B2 RuV
functional: SevenNet-0 (machine-learned potential)
volume: 14 Å³/atom
measured: volume = 13.50 Å³/atom (diffraction)

InPCl6 (P312, No. 149)
functional: r²SCAN+D3(BJ)
volume: 25 Å³/atom

Al2In2N3Sb (C2, No. 5)
functional: r²SCAN
volume: 16 Å³/atom

Cu4Ag (I4/m, No. 87)
functional: PBEsol
volume: 12 Å³/atom

BaSWO6 (P3, No. 143)
functional: PBEsol
volume: 15 Å³/atom

CaMg2BN3 (P6_3/mmc, No. 194)
functional: LAK
volume: 15 Å³/atom

CuSn2GaO4 (C2/m), +2% uniaxial strain along [001]
functional: optB88-vdW
volume: 15 Å³/atom

AlAg2Ca2 (Immm, No. 71)
functional: PBEsol
volume: 23 Å³/atom

BaInAl (I4/mmm)
functional: PET-OMAD-S (machine-learned potential)
volume: 31 Å³/atom

In4Si3GeO14 (P1, No. 1)
functional: r²SCAN
remark: doubtful: the cell isn't fully relaxed
volume: 12 Å³/atom

Sn2SrBaN4 (I-4, No. 82)
functional: r²SCAN
volume: 18 Å³/atom

Cd4S3Te (Amm2)
functional: OFR2
volume: 27 Å³/atom

VLiNaKTe4 (I-4, No. 82)
functional: LDA
volume: 31 Å³/atom

NaK3Br4 (Cmmm)
functional: MS1
volume: 35 Å³/atom

Y3IrCu2Al3 (P-62m)
functional: r²SCAN
volume: 19 Å³/atom

cadmium germanium nitride (I-42d, No. 122), +0.8% biaxial strain in the (001) plane
functional: PBEsol
volume: 13 Å³/atom

PtIrMoW (Pmmm, No. 47)
functional: PBEsol
volume: 15 Å³/atom

L12 Ni3Mn
functional: optB88-vdW
volume: 11 Å³/atom
measured: volume = 11.60 Å³/atom (diffraction)

CuLiHf4 (Cmmm, No. 65)
functional: HSE06
volume: 20 Å³/atom

barium metatitanate (Amm2, No. 38)
functional: PBEsol
volume: 13 Å³/atom
measured: volume = 12.87 Å³/atom (diffraction)

NiMoTiHf (P4mm, No. 99)
functional: PBEsol
volume: 15 Å³/atom

InAuBaGe2 (I4mm, No. 107)
functional: OFR2
volume: 24 Å³/atom

Zr4PtGa (I422)
functional: LDA
volume: 19 Å³/atom

RhIrNb6 (Pm-3, No. 200)
functional: LDA
volume: 16 Å³/atom